DFT results

* Ge1 N4 Si2 (P21/m), (010) surface plane, film 5.9 angstroms in thickness: PBEsol electron affinity χ 4.64 eV
* caesium iodide, thin film exposing the (001) face, thickness ≈ 8 Å, K substituted for the outermost Cs: r²SCAN electron affinity χ 1.48 eV
* ordered Mg0.5Zn0.5S0.75Se0.25 (P3m1), (11-20) surface plane, film 3.9 angstroms in thickness: PBEsol electron affinity χ 3.39 eV
* Ca4 O1 P2 (I4/mmm), (100) surface plane, film 11.3 angstroms in thickness: PBE electron affinity χ 2.70 eV
* P, Si substituting for P in a sheet, 1 in 32: r²SCAN electron affinity χ 4.78 eV
* Bi1 Ge1 Sb1 Se3 Te1, isolated sheet: PBE (remark: doubtful) electron affinity χ 4.72 eV
* half-Heusler ScPdSb, (110) surface plane, film 4.4 angstroms in thickness: HSE06 electron affinity χ 3.25 eV
* orthorhombic ZnGeN2 (Pna21), (100) surface, 13.5 Å film: HSE06@PBE electron affinity χ 3.96 eV
* ordered Sn0.5Si0.5O2 (I-4), (100) surface plane, film 5.3 angstroms in thickness: PBEsol electron affinity χ 5.18 eV
* C1 Ge1 Si2 (Pmn21), (100) surface plane, film 8.5 angstroms in thickness: PBEsol electron affinity χ 4.50 eV
* elemental silicon, (110) surface plane, 11.6 Å thick hydrogen-passivated film: PBEsol electron affinity χ 3.78 eV
* β-Ga2O3 (C2/m), (100) surface, 17.9 Å film: PBE+D3 electron affinity χ 4.79 eV; vs experimental value: electron affinity = 4 eV (single crystal, (100) face, photoemission spectroscopy)
* antifluorite dilithium sulfide, (110) surface plane, film 6.0 angstroms in thickness: PBE electron affinity χ 2.14 eV
* ordered Al0.75Ga0.25Se, isolated sheet: PBE+D3(BJ) (remark: doubtful) electron affinity χ 3.66 eV
* magnesium monoxide, thin film exposing the (001) face, thickness ≈ 10 Å, Ge substituted for the outermost Mg: r²SCAN electron affinity χ 3.13 eV
* ordered AlTe0.5Se0.375S0.125, isolated sheet: optB86b-vdW (remark: doubtful) electron affinity χ 3.83 eV
* pyrite-type osmium(IV) sulfide (Pa-3), (001) surface plane, film 11.2 angstroms in thickness: r²SCAN electron affinity χ 4.38 eV
* ordered LiAgCl1.5Br0.5 (R3m), (11-20) surface plane, film 9.5 angstroms in thickness: revPBE+D3(BJ) electron affinity χ 3.48 eV
* corundum-type In2O3 (R-3c), (0001) surface, 4.8 Å film: HSE06@PBE electron affinity χ 3.90 eV; vs experimental value: In2O3 (Ia-3): electron affinity = 4.5 eV
* sodium hexafluorobismuthate (Fm-3m), (001) surface plane, film 4.3 angstroms in thickness: r²SCAN electron affinity χ 6.33 eV
* ditantalum pentoxide (Cmmm), (010) surface plane, film 13.0 angstroms in thickness: PBE electron affinity χ 4.45 eV; vs experimental value: Ta2O5 (phase not stated): electron affinity = 3.3 eV
* Ge2 Si3 Sn1 (P3m1), (11-20) surface plane, 6.1 Å thick hydrogen-passivated film: LDA electron affinity χ 3.20 eV
* GeSiO4 (P21/c), (010) surface, 4.3 Å film: PBEsol electron affinity χ 5.53 eV
* Cd1 Pb1 S1 Se1 (R3m), (11-20) surface plane, film 6.3 angstroms in thickness: PBE electron affinity χ 3.75 eV
* hexagonal lithium iodide, (10-10) surface plane, film 7.9 angstroms in thickness: PBE+D3(BJ) electron affinity χ 2.14 eV; vs experimental value: LiI (Fm-3m): electron affinity = 1.4 eV
* SiO2 (P21), (100) surface, 13.0 Å film: LDA electron affinity χ 5.14 eV; vs experimental value: SiO2 (amorphous): electron affinity = 0.9 eV (300 K, approximate)
* ordered Ga0.25Al0.75N (P3m1), (11-20) surface plane, film 7.9 angstroms in thickness: rSCAN electron affinity χ 3.21 eV
* rock-salt sodium fluoride, (001) surface plane, film 6.9 angstroms in thickness: revPBE+D3(BJ) electron affinity χ 1.06 eV
* chalcopyrite LiInTe2 (I-42d), (110) surface, 13.8 Å film: PBE electron affinity χ 3.99 eV
* aluminium nitride, (10-10) surface plane, film 10.8 angstroms in thickness: PBE0@PBE electron affinity χ 2.31 eV; vs experimental value: AlN (P63mc): electron affinity = 1.9 eV
* Ga3AlN3P (Cm), (010) surface, 6.7 Å film: r²SCAN electron affinity χ 3.52 eV
* Al1 As3 In2 (Imm2), (100) surface plane, film 4.2 angstroms in thickness: PBEsol electron affinity χ 3.67 eV